First-principles data

Compound  Space group  Case  Method  Remark  Result  measured
LaCuO3  R-3c  Lu atom occupying a La lattice site, 1 out of 8  HSEsol  -  DOS within ~0.4 eV of E_F 0.187 states/eV per atom  -
HfNi4P2  P42/mnm  neutral missing P atom, supercell of 28 atoms  r2SCAN+rVV10  -  DOS within ~0.4 eV of E_F 0.671 states/eV per atom  -
Zr3AlCN  P-3m1  Sn substituting for Zr (next to 3 C), 1 in 18  DFT (r2SCAN)  -  DOS within ~0.4 eV of E_F 0.367 states/eV per atom  -
Sc3Ni7P4  C2/m  -  optB88-vdW  -  DOS within ~0.4 eV of E_F 0.609 states/eV per atom  -
Ca2Cu3AlGe4  P-4m2  -  DFT (r2SCAN)  -  DOS within ~0.4 eV of E_F 0.254 states/eV per atom  -
WRu2Al  Fm-3m  -  DFT (r2SCAN)  -  DOS within ~0.4 eV of E_F 1.034 states/eV per atom  -
hcp Co  P63/mmc  -  r2SCAN-L  -  DOS within ~0.4 eV of E_F 0.868 states/eV per atom; spin polarization near the Fermi level -63.96 %; largest single-site spin moment (m_max) 1.614 μ_B  ordered moment 1.71 μB (powder, for Co)
WTiC2  Pmm2  Ta substituting for Ti, 1 in 8  DFT (LDA)  -  DOS within ~0.4 eV of E_F 0.712 states/eV per atom  -
Nb2WMoSe8  P-6m2  neutral W-on-Se antisite defect (site 3 of 4), supercell of 36 atoms  rVV10  -  DOS within ~0.4 eV of E_F 0.364 states/eV per atom  -
Sr2AgPdNi2Au6  C2  -  WC  doubtful  DOS within ~0.4 eV of E_F 0.514 states/eV per atom  -
Pd12In3Sn  P4/mmm  Pb atom occupying an In lattice site (site 1 of 2), 1 out of 6  AM05  -  DOS within ~0.4 eV of E_F 0.713 states/eV per atom  -
CaZnPtGe2  I-4m2  -  DFT (r2SCAN)  -  DOS within ~0.4 eV of E_F 0.316 states/eV per atom  -
Ta8Mo  I4/mmm  -  OFR2  -  DOS within ~0.4 eV of E_F 1.242 states/eV per atom  -
Pt2Au2Cu3  P-1  -  DFT-PBEsol  -  DOS within ~0.4 eV of E_F 0.444 states/eV per atom  -
Ta8Pt  I4/mmm  neutral Pt-on-Ta antisite defect (8-fold site), supercell of 27 atoms  DFT (r2SCAN)  -  DOS within ~0.4 eV of E_F 0.802 states/eV per atom  -
BaAg4Zn  P-6m2  -  hybrid DFT (HSE06)  -  DOS within ~0.4 eV of E_F 0.328 states/eV per atom  -